formula	space group	system	measured	functional	remark	result
aluminum antimonate	#152	biaxial ε∥ = +3%, (0001) plane	-	DFT-PBE	-	volume 17.2 Å³ per atom
IrCoNi2Si4	#6	biaxial ε∥ = +3%, (001) plane	-	MACE-MPA-0 (machine-learned potential)	-	energy relative to the unstrained cell 17.70 meV/atom; mean in-plane stress, positive in tension 7.114 GPa
Sc2In2Al3N7	#160	biaxial ε∥ = -1%, (0001) plane	-	DFT-PBEsol	-	mean electron mass 0.51 electron masses
Hg2SSe	#156	-	-	PET-OMat-S (machine-learned potential)	-	energy of formation -0.15 eV per atom
CdZnIn4O8	F-43m	-	-	DFT (LDA)	doubtful	hole mass (harmonic mean over directions) 1.640 m_e
sodium chloride	#216	-	NaCl (Fm-3m): band gap 8.6 eV (298 K)	PBE0@PBE	-	calculated band gap 6.91 eV
rutile titanium dioxide	-	-	TiO2 (anatase, I41/amd): hole mass 0.8 m_e	DFT-PBEsol	-	hole mass (harmonic mean over directions) 2.908 m_e
TiGeSi	C2/c	-	-	WC	-	density of states within about 0.2 eV of the Fermi level 0.364 states/eV per atom
antifluorite Mg2Ge	Fm-3m	on the lattice of Mg2Si	unstrained Mg2Ge (Fm-3m): bulk modulus 54.6 GPa (single crystal, from measured single-crystal elastic constants)	DFT-PBEsol	-	bulk modulus 57 GPa
fcc rhodium	-	-	C44 184 GPa (fcc, 300 K), Poisson's ratio 0.27, longitudinal speed of sound 6190 m/s, transverse speed of sound 3.64 km/s, Debye temperature 480 K (low-temperature value)	DFT-PBEsol	-	elastic constant C44 207.6 GPa; Poisson's ratio (Hill average) 0.254; longitudinal speed of sound in a polycrystal 6.437 km/s; transverse speed of sound in a polycrystal 3.697 km/s; elastic Debye temperature 511.7 K
Mg3Hf3Tl2	#38	-	-	MACE-MPA-0 (machine-learned potential)	-	energy of formation 0.07 eV per atom
SnGe3Se2S2	Pm	+3% biaxial strain in the (001) plane	-	GW (G0W0@PBE)	-	calculated smallest direct gap 1.427 eV